Calculated properties

formula; case; lab value; method; mean atomic volume [Å^3/atom]
zinc-blende BAs; under biaxial strain of +0.8% in the (111) plane; unstrained BAs (F-43m): volume = 13.63 Å³/atom (diffraction); PET-OMat-S (machine-learned potential); 14.2